First-principles data

Within HSEsol, the ordered Sn0.25Si0.75(11-20) surface (#160) (10.2 Å film, hydrogen-capped) is found to have a valence band maximum below the vacuum level of 4.95 eV.

Within MACE-MPA-0+D3(BJ) (machine-learned potential), ordered Hf0.5Ti0.5O2 (#12) is found to have a volume of 12.9 Å3/atom.

Within PBE, a (1 1 0)-oriented surface of GaAs (gallium monoarsenide) (12.2 Å film) is found to have a computed bandgap of 0.86 eV. When bulk GaAs (F-43m) is measured, the band gap is 1.43 eV (bulk).

the PtNiSi2(1 0 0) surface (#31) (10.6 Å film) was studied in PBE, where its mean density of states in a window of roughly ±0.2 eV centred on EF equals 0.367 states/eV per atom.

the BaLi2GeS4(1 0 0) surface (#121) (16.7 Å film) was studied in r2SCAN+D3(BJ) (remark: doubtful: it includes the strain energy of another functional's geometry), where its surface energy σ equals 0.63 J/m2.

A 2D form of PbSnBr6 (#146) (1 layer) was studied in HSEsol, where its computed bandgap equals 2.67 eV.

The F_O defect (next to 2 Zr) in Ba2ZrTiO6 (#99) (1 in 24) was studied in SevenNet-0 (machine-learned potential), where its substitution energy equals -0.30 eV.

AgCuAs2S2 (#31) was studied in PBEsol, where its mean density of states in a window of roughly ±0.4 eV centred on EF equals 0.084 states/eV per atom.

the ordered AlAs0.5Sb0.5(11-20) surface (#160) (4.2 Å film) was studied in r2SCAN, where its E_vac − E_CBM equals 3.63 eV.

LaNiSi (#109) was studied in LDA, where its length of lattice vector a equals 4.113 Å, its c equals 13.63 Å, its mass density equals 6.500 g/cm3, its avg. NN distance rNN equals 2.541 Å and its smallest interatomic separation equals 2.314 Å. Experiment gives it a = 4.178, c = 14.066 Å (powder XRD).

Within PBEsol, a (10-10)-oriented surface of YF3 (yttrium(III) fluoride) (#164) (10.2 Å film) is found to have an E_vac − E_CBM of 1.86 eV.

A 2D form of BiSb3Se3Te3 (#6) (3 layers) was studied in HSE06@PBE (remark: doubtful), where its valence band maximum below the vacuum level equals 4.47 eV.